Calculated properties

* Y$_2$NiRh [Fm$\bar{3}$m]: DFT-r2SCAN formation energy from the elements -0.59 eV/atom
* RbPd$_2$Ge$_2$ [I4/mmm]: DFT-r2SCAN net spin moment 0.00 μB/atom
* thallium fluoride [P2$_1$3]: r2SCAN+rVV10 average volume per atom 20.4 A^3/atom; vs measured: TlF (Pma2): volume 20.52 Å³/atom (diffraction)
* TaC/HfO$_2$ (2.75 nm)/SiO$_2$ (0.5 nm) gate stack with 3 N in the oxygen plane and 1 Nb plus 3 Ru in the contact plane: PBEsol interface line-up with HSE06 oxide band edges effective work function (EWF) 4.60 eV
* GaAs, doped with 10^18.1 cm⁻³ Zn, grown at 675 °C with anion share 0.5: r2SCAN (remark: an upper limit) decimal logarithm of the compensation charge density in cm⁻³ 12
* Fe$_3$CdAlB$_3$ [Cmcm]: DFT-r2SCAN average volume per atom 10.1 A^3/atom
* rubidium lead bromide [Pnma]: DFT-HSE06 computed minimum direct band gap 2.86 eV
* SrGe2 [P-3m1], (01-11) surface: DFT-PBE surface energy γ 0.51 J m⁻²
* FeNiP [P$\bar{6}$2m]: DFT-r2SCAN net spin moment 0.00 μB/atom
* pyrochlore yttrium pyrogermanate [Fd$\bar{3}$m]: DFT (LDA) net spin moment 0.00 μB/atom
* tantalum oxynitride [Pca2$_1$], (010) surface plane: DFT-r2SCAN surface energy γ 1.57 J m⁻²
* LaIr$_4$B$_4$ [P4$_2$/n]: DFT-PBEsol calculated density 13.62 g/cm^3, Fermi-level density of states 0.26 per eV per atom
* NiPtGe [P4/nmm]: DFT-r2SCAN calculated density 13.31 g/cm^3, E$_{coh}$ per atom 5.11 eV/atom, Fermi-level density of states 0.13 per eV per atom
* Sr3NiCu2 [C2/m]: DFT-r2SCAN net spin moment 0.00 μB/atom
* CaTb$_2$Mg$_2$Ni$_3$ [Cm]: DFT-PBEsol calculated density 6.03 g/cm^3, Fermi-level density of states 0.72 per eV per atom
* YPtP [P$\bar{6}$m2], (10$\bar{1}$1) surface plane: DFT-r2SCAN surface energy γ 1.22 J m⁻²